First-principles data

1. sodium cobalt oxide Na₂Co₅O₁₀ [P1̄, No. 2]: r2SCAN+U heat of formation -1.25 eV atom⁻¹
2. lead sulfate (PbSO₄) [I4₁/a, No. 88]: PBE heat of formation -1.39 eV atom⁻¹ [observed: PbSO4 (anglesite, Pnma): formation enthalpy = -1.59 eV/atom (298 K)]
3. Re₃Se₄Br [P1̄, No. 2]: r2SCAN+rVV10 heat of formation -0.50 eV atom⁻¹
4. sodium tetrathiotantalate (Na₃TaS₄) [P4̄2₁c, No. 114]: PBE heat of formation -1.14 eV atom⁻¹
5. Rb₂AgP₃S₉ [P1, No. 1]: HSEsol heat of formation -0.58 eV atom⁻¹
6. cesium potassium lutetium oxide CsK₂Lu₃O₆ [P6₃/mmc, No. 194]: HSE06 heat of formation -2.76 eV atom⁻¹
7. Cs4Au3F13 [I-4m2]: r2SCAN heat of formation -2.01 eV atom⁻¹
8. thallium strontium oxide Tl₂SrO₄ [Pnma, No. 62]: r2SCAN heat of formation -1.49 eV atom⁻¹
9. Na₃Ni₂SbO₆ [Fddd, No. 70]: r2SCAN heat of formation -1.63 eV atom⁻¹
10. lutetium oxyfluoride (LuOF) [P4/nmm, No. 129]: r2SCAN heat of formation -4.02 eV atom⁻¹
11. sodium strontium zinc germanide NaSrZn₂Ge₂ [P3̄m1, No. 164]: r2SCAN heat of formation -0.35 eV atom⁻¹
12. ordered YAs₀.₂₅P₀.₇₅ [R3̄m, No. 166]: r2SCAN heat of formation -1.86 eV atom⁻¹
13. Bi₄O₅Se [P2/c, No. 13]: r2SCAN+rVV10 heat of formation -1.20 eV atom⁻¹
14. lanthanum chromium oxide La₂CrO₆ [I4̄2m, No. 121]: r2SCAN heat of formation -2.97 eV atom⁻¹
15. tellurium dioxide (TeO₂) [Pnna, No. 52]: r2SCAN+D4 heat of formation -1.05 eV atom⁻¹ [observed: TeO2 (P43212): formation enthalpy = -322.7 kJ/mol (298.15 K)]
16. GdAsS [Pnma, No. 62]: r2SCAN heat of formation -1.77 eV atom⁻¹
17. CsInF3 [Fm-3m]: r2SCAN+rVV10 heat of formation -2.77 eV atom⁻¹
18. K2HgFe2O5 [P2/c]: r2SCAN+U heat of formation -1.47 eV atom⁻¹
19. sodium copper bromide NaCuBr₂ [R3̄m, No. 166]: PBE heat of formation -0.88 eV atom⁻¹
20. intermetallic LaGa₂Al₂ [I4/mmm, No. 139]: r2SCAN heat of formation -0.55 eV atom⁻¹
21. NaLiS [P4/nmm]: r2SCAN+rVV10 heat of formation -1.41 eV atom⁻¹
22. potassium manganese chromium sulfide K₂Mn₂CrS₄ [Ibam, No. 72]: r2SCAN+rVV10 heat of formation -1.20 eV atom⁻¹
23. NaMg2TlBi2 [P4mm]: r2SCAN+rVV10 heat of formation -0.35 eV atom⁻¹
24. LiCaNi3Ga [P63mc]: PBE heat of formation -0.28 eV atom⁻¹